compound; space group; system; theory; remark; result; experimental value
clinoenstatite-type magnesium metagermanate (001) surface; -; 7.7 Å film; HSEsol; doubtful: the cells may differ in a second way, such as a distortion that only some of them made, so their differences needn't come from the stated change; electron affinity 4.3 eV; -
orthorhombic GdY5; Amm2, #38; -; r2SCAN; doubtful: it includes the strain energy of another functional's geometry; formation enthalpy 0.0 eV per atom; -
alpha-cadmium sulphate; Pmn2_1, #31; -; PBEsol; -; "lattice parameter a 6.519 angstrom; b-axis length 4.736 angstrom; lattice parameter c 4.768 angstrom"; a = 6.558, b = 4.698, c = 4.719 Å (diffraction, on the paper's own axes)
tetragonal LaCu2Si2 (100) surface; I4/mmm, #139; 4.1 Å film; r2SCAN+rVV10; doubtful: it includes the strain energy of another functional's geometry; surface energy γ 1.7 J/m2; -
monoclinic PbSn2O3; P2_1/m, #11; 2D form, 2 layers; r2SCAN+rVV10; -; electron affinity 3.1 eV; -
Ga2Al3P2As3; Cm; -; PBE; -; compression modulus 71 GPa; -
hexagonal CaMg2; P6_3/mmc, #194; Ca-site La (La_{Ca}), 1 in 12; PBEsol; -; "lattice parameter a 6.197 angstrom; lattice parameter c 9.963 angstrom; doped-site bond distance d_avg, averaged over the 16 nearest neighbours 3.641 angstrom; volume change per atom -0.027 %"; -
monoclinic ordered Pt2Ge0.5Si0.5; C2/m, #12; Si-site Zn (Zn_{Si}), 1 in 4; r2SCAN; doubtful; DOS within ~0.4 eV of E_F 0.302 states/eV per atom; -